| Formula | Symmetry | Case | Theory | Result | observed |
|---|---|---|---|---|---|
| triclinic V₄O₇F₅ | P1, triclinic | - | r²SCAN+U | volume 13 Å³ per atom | - |
| hexagonal intermetallic CaPt₆Ga₄(112̄2) slab | P6̄m2, hexagonal | - | DFT-r2SCAN | work function 4.3 eV | - |
| orthorhombic indium gallium sulfide InGaS₃ | Cmc2₁, orthorhombic | light: 405, lifetime: 1, gap: G0W0, bands: semilocal | G0W0 from r²SCAN, with r²SCAN's spin-orbit correction | calculated band gap in the cell 3.10 eV | InGaS3 (P61): band gap 2.73 eV (imaging spectroscopic ellipsometry) |
| Ti3ZnN | Pm-3m | - | DFT-r2SCAN | energy of formation -1.0 eV per atom | - |